First-principles data

Within HSE06, a sheet of InTe (two layers, turned 180°, Te over Te) is found to have a calculated electronic band gap of 1.86 eV.
Within revPBE+D3, an atomically thin sheet of plumbous iodide (PbI2) (parallel-stacked bilayer with I directly above non-interfacial I) is found to have an electron affinity χ of 3.73 eV.
Co6VTa (Cmme) ((2,2) superlattice) was studied in MACE-MPA-0 (machine-learned potential), where its volume equals 11.8 Å^3/atom.
Within GGA-PBEsol, Ti4Al2BiSb (Pmmm) (1 + 1 superlattice) (remark: doubtful: it includes the strain energy of another functional's geometry) is found to have a formation enthalpy of -0.22 eV per atom.
Within GGA-PBEsol, ordered Mg0.5Zn0.5S (P3m1) is found to have a mass density of 3.060 g cm⁻³, an average nearest-neighbor distance of 2.352 Å, a unit cell dimension a of 3.891 Å, a lattice parameter c of 6.364 Å and a mean separation ⟨d⟩ between magnesium and its 4 closest neighbors of 2.417 Å.
Ti2ZrHfSi2Ge2 (Pm) ((2,2) superlattice) was studied in GGA-PBEsol, where its density of states within about 0.4 eV of the Fermi energy equals 0.363 states/eV per atom.
Pd2Ni2SeSTe2 (P3m1) (1 + 1 superlattice) was studied in WC, where its density of states within about 0.4 eV of the Fermi energy equals 0.612 states/eV per atom.
Within MS2, an atomically thin sheet of cadmium dichloride (CdCl2) (bilayer, parallel stacking, Cl over Cd) is found to have an electron affinity χ of 4.00 eV.
Within WC, SnTiSe2S2 (P3m1) ((2,2) superlattice) (remark: doubtful: the gap is so narrow that the bands may be crossed or inverted) is found to have a calculated electronic band gap of 0.04 eV.
germanium(IV) selenide (GeSe2) (P-3m1) was studied in PBE+D3(BJ), where its volume equals 22.1 Å^3/atom.
SbTe4 (P4/mcc) was studied in GGA-PBE, where its calculated electronic band gap equals 0.00 eV.
Within GGA-PBE, Al2SbAs (Pmn21) (2 + 2 superlattice) is found to have a mean separation ⟨d⟩ between arsenic and its 4 closest neighbors of 2.511 Å.
Within PET-OMat-S (machine-learned potential), RbLiS (P4/nmm) is found to have a volume of 24.1 Å^3/atom. In the lab, it shows a volume of 23.67 Å³/atom (diffraction).
AlInMnNi (P4mm) (1 + 1 superlattice) was studied in PET-OMat-S (machine-learned potential), where its modulus of rigidity (Hill average) equals 58.33 GPa, its Hill-averaged Young's modulus equals 147.5 GPa, its maximum zone-centre vibrational frequency of the computational cell equals 309.4 cm^-1, its ν_VRH equals 0.264, its longitudinal wave velocity of the polycrystalline aggregate equals 4.976 km/s and its aggregate shear-wave velocity V_S equals 2.817 km/s.
Within WC, an atomically thin sheet of tungsten(IV) telluride (WTe2) (bilayer, parallel stacking, Te over W) (remark: doubtful) is found to have an electron affinity χ of 3.71 eV.
Within GGA-PBE, AuPt (P4/mmm) ((3,3) superlattice) (remark: doubtful) is found to have a density of states within about 0.4 eV of the Fermi energy of 0.866 states/eV per atom.
An atomically thin sheet of MoSTe (2L, θ = 0°, Te-over-hollow registry) was studied in PBE+D3(BJ) (remark: doubtful: the gap is so narrow that the bands may be crossed or inverted), where its calculated minimum direct energy gap equals 0.463 eV.
In2EuGe2 (P4mm) was studied in GGA-PBEsol, where its density of states within about 0.4 eV of the Fermi energy equals 0.694 states/eV per atom, its spin polarization P close to the Fermi level equals 69.60 % and its largest on-site spin moment equals 6.576 Bohr magnetons.
ordered HgTe0.5Se0.5 (P3m1) ((2,2) superlattice) was studied in GGA-PBE, where its volume equals 33.9 Å^3/atom.
hcp hafnium metal was studied in GGA-PBEsol, where its volume equals 21.5 Å^3/atom. Experiment gives Hf (P63/mmc) a volume of 22.38 Å³/atom (diffraction).
Within AM05, NiMnCd2S4 (P3m1) ((1,1) superlattice) is found to have a magnetic moment per atom of 0.78 μ_B/atom.
An atomically thin sheet of WSSe was studied in GLLB-SC, where its calculated minimum direct energy gap equals 2.448 eV.
Within PBE0@PBE, an atomically thin sheet of Ge2Sb2S5 (parallel-stacked bilayer with S directly above non-interfacial S) is found to have an electron affinity χ of 4.52 eV.
AlSc2InO6 (R3) was studied in MACE-MPA-0 (machine-learned potential), where its formation enthalpy equals -3.01 eV per atom.
Within r2SCAN+rVV10, a sheet of MnBi2Te4 (two layers, turned 180°, Te over Te) is found to have an electron affinity χ of 4.03 eV.
MnCoAs2P2 (P2/m) (1 + 1 superlattice) was studied in SevenNet-0 (machine-learned potential), where its volume equals 14.4 Å^3/atom.
An atomically thin sheet of ordered In0.5Ga0.5S (2L, parallel orientation, S eclipsing S) was studied in PBE+D3(BJ), where its calculated electronic band gap equals 1.63 eV.
Ni2Co2FeMn (P4mm) ((1,1) superlattice) was studied in GGA-PBEsol (remark: doubtful), where its volume equals 10.4 Å^3/atom.
An atomically thin sheet of GeScSbSe4 (bilayer, 180° twist, Se on top of Se) was studied in LDA, where its electron affinity χ equals 5.10 eV.
Within GGA-PBE, ordered Hf0.5Ti0.5O2 (I-4m2) ((1,1) superlattice) is found to have a mass density of 6.213 g cm⁻³, an average nearest-neighbor distance of 1.997 Å, a unit cell dimension a of 3.911 Å, a lattice parameter c of 10.15 Å, a mean separation ⟨d⟩ between titanium and its 6 closest neighbors of 1.992 Å and a mean separation ⟨d⟩ between hafnium and its 6 closest neighbors of 2.071 Å. In the lab, Hf0.5Ti0.5O2 (Pbcn) shows a density of 7.21 g/cm³.
Within PBE+D3(BJ), an atomically thin sheet of HfSTe (2L, θ = 0°, S-over-hollow registry) is found to have a unit cell dimension a of 3.668 Å, an average nearest-neighbor distance of 2.666 Å, a separation of the outermost nuclei along the surface normal of 9.971 Å and a centre-to-centre interlayer spacing of 6.565 Å.
Hg4K3CsSb4 (P2/m) was studied in GGA-PBE, where its volume equals 38.0 Å^3/atom.